Computed values

Q: What does DFT (r2SCAN) give for KSc2PaS4 [R-3m]?
A: The volume is 21 A^3/atom.

Task: estimate the DFT (PBEsol) result for Ba2OsO6 [#225].
Answer: volume 15 A^3/atom

Task: estimate the DFT (r2SCAN) result for NaTa12Nb4W5TeSe [P4mm].
Answer: volume 18 A^3/atom

Task: estimate the DFT (r2SCAN) result for Ag5Ga4Te9 [#5].
Answer: volume 31 A^3/atom

Q: What does DFT (r2SCAN) give for Be2TiN2 [#164] (NSP calculation)?
A: The volume is 8 A^3/atom.

Task: estimate the r2SCAN+rVV10 result for InBrF2 [#154].
Answer: volume 18 A^3/atom

Q: What does DFT (r2SCAN) give for Na2BiCu4O8 [I4/mmm]?
A: The volume is 14 A^3/atom.

Q: What does DFT (r2SCAN) give for Sc3SiSb [#129]?
A: The volume is 22 A^3/atom.

Task: estimate the DFT (r2SCAN) result for Gd4Bi2O9 [#164].
Answer: volume 15 A^3/atom

Q: What does r2SCAN+U give for cubic Sc2O3 (NSP calculation)?
A: The volume is 12 A^3/atom.
In experiments on Sc2O3 (Ia-3), the volume is 11.92 Å³/atom (diffraction).

Q: What does DFT (r2SCAN) give for CuZnAl2GeAs3Se2 [C222]?
A: The volume is 22 A^3/atom.

Q: What does r2SCAN+rVV10 give for Sr2YS3 [I4/mmm]?
A: The volume is 25 A^3/atom.

Q: What does DFT (r2SCAN) give for Hf3Ni2Si3 [#63]?
A: The volume is 15 A^3/atom.
As measured, it has a volume of 15.35 Å³/atom (diffraction).

Q: What does DFT (r2SCAN) give for Li2TiN2 [P42/nmc]?
A: The volume is 10 A^3/atom.

Q: What does DFT (r2SCAN) give for antiperovskite La3SnC?
A: The volume is 28 A^3/atom.

Q: What does r2SCAN+U give for FeTeO3 [#62]?
A: The volume is 13 A^3/atom.

Q: What does r2SCANh give for TlCuMg23Cd7S32 [#8]?
A: The volume is 23 A^3/atom.

Task: estimate the DFT (r2SCAN) result for HfGaAl2 [#123].
Answer: volume 17 A^3/atom

Q: What does r2SCAN+rVV10 give for scheelite-type ScVO4 [#88]?
A: The volume is 10 A^3/atom.
Experimentally, ScVO4 (I41/amd) has a volume of 11.79 Å³/atom (296 K, diffraction).

Task: estimate the r2SCAN+rVV10 result for Ta7Nb6Te26 [Ama2].
Answer: volume 29 A^3/atom

Q: What does r2SCAN+rVV10 give for Cs4Ca3I10 [#139]?
A: The volume is 47 A^3/atom.

Q: What does DFT (r2SCAN) give for Sc6Ta3C8Br [P-3m1]?
A: The volume is 13 A^3/atom.

Task: estimate the DFT (r2SCAN) result for RuInSi2P5 [P1].
Answer: volume 18 A^3/atom

Task: estimate the DFT (r2SCAN) result for Gd2RhAg [#123].
Answer: volume 22 A^3/atom